DFT results

| compound | space group | case | theory | remark | result | experimental value |
|---|---|---|---|---|---|---|
| Cs2AgYBr6 | #123 | - | PET-OMat-S (machine-learned potential) | - | second-order elastic constant C44 3.09 GPa | - |
| Al3P2As | P3m1 | -0.8% biaxial strain in the (0001) plane | MACE-MPA-0 (machine-learned potential) | - | atomic volume 21.3 Å³/atom | - |
| Ti2N2O | #36 | under biaxial strain of -1.5% in the (010) plane | GGA-PBEsol | - | maximum first-shell O–neighbour separation r_max 1.804 Å; strain perpendicular to the (010) plane 2.032 % | - |
| Al2SnWO8 | #8 | [100], [010] shear strain component = +1.12% | GGA-PBE | - | mean nearest-neighbour distance 1.853 Å; smallest first-neighbour distance of oxygen 1.720 Å; maximum first-shell O–neighbour separation r_max 2.149 Å | - |
| In2SeS | - | 2D form, strained +1.2% along both in-plane axes | GGA-PBEsol | doubtful | conduction band minimum below the vacuum level 4.67 eV | - |
| NbWAl10 | #149 | - | GGA-PBE | - | E_f -0.19 eV atom⁻¹ | - |
| MoSiC2 | #156 | - | PET-MAD-S 1.6 (machine-learned potential) | without LO-TO splitting | highest Γ-point phonon frequency 807 1/cm | - |
| TaNbMo2P4 | #44 | under biaxial strain of +1.6% in the (100) plane | GGA-PBE | - | density of states within about 0.2 eV of the Fermi energy 0.506 states/eV per atom; E_strain 9.362 meV per atom; avg. in-plane stress (+ = tension) 6.246 GPa | - |
| wurtzite CdS | #186 | - | r2SCAN+D3(BJ) | - | atomic volume 25.1 Å³/atom | volume 25.12 Å³/atom (diffraction) |
| Ba2ZrHfO6 | Fm-3m | on the lattice of Ba2ZrTiO6 | MACE-MPA-0 (machine-learned potential) | - | bulk modulus K 202 GPa | - |
| zincblende ZnSe | - | under biaxial strain of -0.75% in the (110) plane | PET-OMAD-S (machine-learned potential) | - | E_strain 0.916 meV per atom; avg. in-plane stress (+ = tension) -0.888 GPa | - |
| Li3Sb | Fm-3m | on the lattice of Li3Bi | DFT-LDA | - | calculated band gap 0.71 eV | unstrained Li3Sb (β, Fm-3m): band gap 1.25 eV |
| W2AgPt | #25 | cell parameters taken from W2CoPt | SCAN | - | density of states within about 0.2 eV of the Fermi energy 0.401 states/eV per atom; Fermi velocity averaged over the Fermi surface 4.707 10⁵ m/s | - |
| TiSi3Ge4 | #215 | - | GFN1-xTB (tight binding) | without LO-TO splitting | highest Γ-point phonon frequency 304 1/cm | - |
| TeO2 | P43212 | -0.8% biaxial strain in the (001) plane | PET-OMat-S (machine-learned potential) | - | E_strain 0.467 meV per atom; avg. in-plane stress (+ = tension) -0.594 GPa | - |
| B2 NiAl | Pm-3m | on the lattice of IrAl | GGA-PBEsol | - | second-order elastic constant C44 81.32 GPa; maximum atom-resolved spin moment 0.000 μB; Poisson's ratio (Voigt–Reuss–Hill average) 0.263; polycrystalline longitudinal sound velocity 5.526 km s⁻¹; transverse wave speed cT in a polycrystalline solid 3.133 km s⁻¹; Debye temperature ΘD from the average sound velocity 437.0 K | unstrained NiAl (Pm-3m): C44 112.1 GPa (single crystal); unstrained NiAl (CsCl type (B2), Pm-3m): Poisson's ratio 0.31 |
| NbWMo2Se8 | P-6m2 | - | r2SCAN+rVV10 | - | density of states within about 0.4 eV of the Fermi energy 0.223 states/eV per atom | - |
| Pb2HfTiO6 | P4/mmm | - | r²SCAN | doubtful: it includes the strain energy of another functional's geometry | E_f -2.70 eV atom⁻¹ | - |
| Hf2ZrSnO8 | #6 | - | r²SCAN | doubtful | directionally averaged hole effective mass (harmonic mean) 1.892 m0 | - |
| Li5ScN2Te | #123 | cell parameters taken from Li5GaN2Te | rSCAN | - | calculated band gap 0.28 eV | - |
| GeSi3O8 | #5 | (100)-plane biaxial strain: +2%, cell clamped out of plane | GGA-PBEsol | - | calculated band gap 4.93 eV | - |
| K4InTaCl12 | #166 | - | PET-MAD-S 1.6 (machine-learned potential) | - | atomic volume 28.9 Å³/atom | - |
| Ta9Co2S6 | P-62m | +1.5% biaxial strain in the (0001) plane | GGA-PBEsol | - | density of states within about 0.4 eV of the Fermi energy 0.496 states/eV per atom | - |
| Sr2InTaO6 | #225 | - | DFT-LDA | - | calculated band gap 3.91 eV | Sr2InTaO6 (P21/c): band gap 3.84 eV (powder, diffuse reflectance) |